| compound | symmetry | system | method | result | measured |
|---|---|---|---|---|---|
| MoTc₂Ga₂Ge₄ | No. 107 | - | DFT (r2SCAN) | crystal density 9.13 g/cm³; formation energy ΔEcp relative to the most competing phases 26 meV atom⁻¹; cohesion energy 4.57 eV atom⁻¹; total density of states (TDOS) at EF 0.11 per eV per atom | - |
| SrCaAg₂P₂ | No. 164 | - | hybrid DFT (HSE06) | net magnetization 0.00 μ_B/atom | - |
| CoSbS (cobalt antimony sulfide) | No. 198 | nonmagnetic calculation | DFT (r2SCAN) | V/N 16.5 Å3/atom | CoSbS (Pmn21): volume 17.15 Å³/atom (diffraction) |
| Na2PtAs2 | P21/c | - | DFT (r2SCAN) | net magnetization 0.00 μ_B/atom | - |
| Na₃NbO₄ (sodium orthoniobate) | No. 13 | - | DFT (r2SCAN) | crystal density 3.90 g/cm³; formation energy ΔEcp relative to the most competing phases 8 meV atom⁻¹; cohesion energy 5.06 eV atom⁻¹ | Na3NbO4 (monoclinic, C2/m): density 3.84 g/cm³ |
| BaLu2S4 | Cmcm | - | hybrid DFT (HSE06) | calculated minimum direct energy gap 2.42 eV | - |
| SrFeON | No. 24 | - | a study of an altermagnet's splitting in HSE06 (with r2SCAN's k-mesh correction) | HSE06-calculated average altermagnetic (AM) splitting of opposite-spin bands 0.063 eV | - |
| Mn2Hf2Ta3O13 | C2/m | - | DFT (PBE) | crystal density 7.39 g/cm³; formation energy ΔEcp relative to the most competing phases 71 meV atom⁻¹; cohesion energy 6.96 eV atom⁻¹ | - |
| beta-Y2NCl3 | C2/m | - | hybrid DFT (HSE06) | calculated minimum direct energy gap 3.76 eV | - |
| Nd₃NiPd₂Sn₃ | No. 189 | - | DFT (PBE) | crystal density 8.59 g/cm³; formation energy ΔEcp relative to the most competing phases -15 meV atom⁻¹; total density of states (TDOS) at EF 0.34 per eV per atom | - |
| Mg₄ZnO₅ | No. 87 | nonmagnetic calculation | DFT (r2SCAN) | shear modulus 120 GPa; E-modulus 293 GPa | - |
| MnSi₂O₅ | No. 15 | start: r²SCAN | spin-polarised G0W0@r2SCAN (with PBEsol+U's spin-orbit coupling added) | QP gap Eg (G0W0/r2SCAN, with spin-orbit interaction) 6.56 eV; conduction band edge spin splitting (r2SCAN+G0W0 with SOC) 0.00 eV; position of the lowest empty d state relative to the CBM from r²SCAN-based G₀W₀ with spin-orbit coupling 0.00 eV | - |
| La₂SbAsTe | No. 129 | - | DFT (r2SCAN) | V/N 31.5 Å3/atom | - |
| Na₂PdC₂ | No. 164 | - | r2SCAN+rVV10 | crystal density 3.33 g/cm³; formation energy ΔEcp relative to the most competing phases 42 meV atom⁻¹; cohesion energy 4.42 eV atom⁻¹ | - |
| FeCuAl₂ | No. 225 | nonmagnetic calculation | DFT (r2SCAN) | crystal density 5.95 g/cm³; cohesion energy 4.05 eV atom⁻¹; total density of states (TDOS) at EF 0.626 per eV per atom | - |
| CrVF₄ | No. 14 | - | r2SCAN+U | E_f -2.84 eV atom⁻¹ | - |